Calculated properties

trigonal Cd3MgS4 (P3m1)
functional: MACE-MPA-0 (machine-learned potential)
Voigt–Reuss–Hill shear modulus: 14.63 GPa
E_Hill: 40.05 GPa
elastic stiffness coefficient c11: 72.07 GPa
elastic stiffness coefficient c12: 46.25 GPa
elastic stiffness coefficient c13: 34.96 GPa
elastic stiffness coefficient c33: 82.00 GPa

PbGeCTe, sheet, -2% biaxial strain in its plane
functional: rSCAN
remark: doubtful
N(E) within ~0.2 eV of E_F: 0.212 states/eV per atom

V2SSe2Te (P3m1)
functional: PBE+D3(BJ)
net spin moment: 0.29 μB/atom

tetragonal ZrAl2SrO6 (P4/mmm)
functional: MACE-MPA-0 (machine-learned potential)
elastic stiffness coefficient c44: 134.1 GPa
Hill-averaged Poisson ratio: 0.222
v_L (polycrystal): 8.106 km/s
transverse sound velocity v_t of the polycrystalline aggregate: 4.848 km/s
elastic Debye temperature θ_D: 733.7 K

Ga (I-43d)
functional: PBE
lattice parameter along the a axis: 6.093 angstrom
mass density: 6.143 g/cc
mean nearest-neighbour distance: 2.850 angstrom
minimum distance from Ga to any other atom: 2.850 angstrom
observed: Ga (alpha (A11), Cmce): density 5.91 g/cm³

InSc3N4 (P-6m2)
functional: GW (G0W0 from PBE)
calculated band gap: 1.81 eV

BaAuBi (P63/mmc)
functional: MACE-MPA-0 (machine-learned potential)
Voigt–Reuss–Hill shear modulus: 19.35 GPa
E_Hill: 49.23 GPa
elastic stiffness coefficient c11: 71.55 GPa
elastic stiffness coefficient c12: 30.90 GPa
elastic stiffness coefficient c13: 21.61 GPa
elastic stiffness coefficient c33: 44.90 GPa

orthorhombic Ta2O5 (Cmmm), -1% [010] uniaxial strain
functional: PBE
minimum optical phonon frequency ω_min at the Γ point (imaginary modes negative): -49.58 cm-1

SnS, freestanding sheet, +3.2% uniaxial strain along the shortest lattice vector
functional: PET-OMat-S (machine-learned potential)
strain energy E_s: 3.183 meV per atom
in-plane uniaxial stress (+ tensile, − compressive): 0.758 N/m

PtSnSe4, freestanding sheet, in-plane ε_xx = ε_yy = +2.25%
functional: optB88-vdW
valence band maximum below the vacuum level: 5.83 eV

monoclinic GeSi2N4 (P21/m), under biaxial strain of +2% in the (001) plane
functional: revPBE
calculated lowest direct band-gap energy E_dir: 3.487 eV

tetragonal In2PAs (P-4m2)
functional: GW (G0W0 from PBE)
calculated band gap: 0.78 eV

monoclinic Zn3S2Se (Cm)
functional: r2SCAN
calculated band gap: 2.34 eV

ZnMnS2 (P3m1)
functional: PBE
volume: 21.3 A^3/atom

cubic Si3N4
functional: revPBE+D3(BJ)
remark: doubtful: it includes the strain energy of another functional's geometry
relative energy vs. the P63/m polymorph: 30.82 meV per atom

monoclinic KH2PO3Se (Cm)
functional: SevenNet-l3i5+D3(BJ) (machine-learned potential)
minimum optical phonon frequency ω_min at the Γ point (imaginary modes negative): 77.31 cm-1

orthorhombic Mo3WNb2 (Cmm2)
functional: PW91
N(E) within ~0.2 eV of E_F: 0.549 states/eV per atom

Sc2LuAlO6 (R3)
functional: PBE
mass density: 5.599 g/cc
mean nearest-neighbour distance: 2.007 angstrom
lattice parameter along the a axis: 5.301 angstrom
cell parameter along the c axis: 14.18 angstrom
Lu-site bond length averaged over the 3 nearest neighbours: 2.130 angstrom

B2 AgMg (Pm-3m), (001) in-plane biaxial strain of +3%, no out-of-plane cell relaxation
functional: EAM (force field)
strain energy E_s: 15.02 meV per atom
mean in-plane stress σ_∥ (positive = tensile): 3.759 GPa

hexagonal Al3P3N8 (P-6), external pressure of 15 GPa
functional: LDA
lattice parameter along the a axis: 7.555 angstrom
cell parameter along the c axis: 2.796 angstrom
mass density: 3.435 g/cc
mean nearest-neighbour distance: 1.630 angstrom
P-site bond length averaged over the 4 nearest neighbours: 1.638 angstrom

tetragonal Pd2SrAs2 (I4/mmm)
functional: r2SCAN
N(E) within ~0.2 eV of E_F: 0.370 states/eV per atom

cubic YGe2TaO6 (Fm-3m)
functional: LDA
calculated band gap: 1.35 eV

tetragonal AlGaO3 (I4/mcm), external pressure of 16 GPa
functional: PBEsol
lattice parameter along the a axis: 5.056 angstrom
cell parameter along the c axis: 6.765 angstrom
mass density: 5.557 g/cc
mean nearest-neighbour distance: 1.844 angstrom
Ga-site bond length averaged over the 8 nearest neighbours: 2.293 angstrom

TiN, -1.2% [111] uniaxial strain
functional: GFN1-xTB (tight binding)
volume: 9.1 A^3/atom
observed: unstrained TiN (Fm-3m): volume 9.51 Å³/atom (diffraction)

monoclinic VNbO5 (Cm), [010]–[100] shear strain: +2.25%
functional: PBE+U
conduction-band effective mass: 1.46 m₀

W2MoReSe8 (Pm), +2.4% uniaxial strain along [100]
functional: PBE+D3(BJ)
lattice parameter along the a axis: 6.056 angstrom
cell length b: 3.231 angstrom
cell parameter along the c axis: 12.64 angstrom
mass density: 8.659 g/cc
mean nearest-neighbour distance: 2.535 angstrom
min. Mo–1NN distance: 2.492 angstrom

cubic NiVSi (F-43m), under biaxial strain of +1.5% in the (111) plane
functional: MACE-MPA-0 (machine-learned potential)
strain energy E_s: 5.324 meV per atom
mean in-plane stress σ_∥ (positive = tensile): 4.088 GPa

HfZrSi2 (P21/m), -0.5% biaxial strain in the (001) plane
functional: WC
volume: 17.0 A^3/atom

orthorhombic tridymite (SiO2) (C2221), -4.5% [010] uniaxial strain, lateral dimensions fixed
functional: non-SCC DFTB (tight binding)
strain energy E_s: 7.793 meV per atom
stress along the uniaxial loading direction (positive for tension): -3.949 GPa

Ti2GaAl (Cmmm)
functional: PBE
minimum optical phonon frequency ω_min at the Γ point (imaginary modes negative): 123.5 cm-1

hexagonal Co6GdSi6 (P6/mmm)
functional: PBE+U
volume: 12.5 A^3/atom

Al2NP (R3m), -0.8% uniaxial strain along [1-100]
functional: r2SCAN
minimum optical phonon frequency ω_min at the Γ point (imaginary modes negative): 160.8 cm-1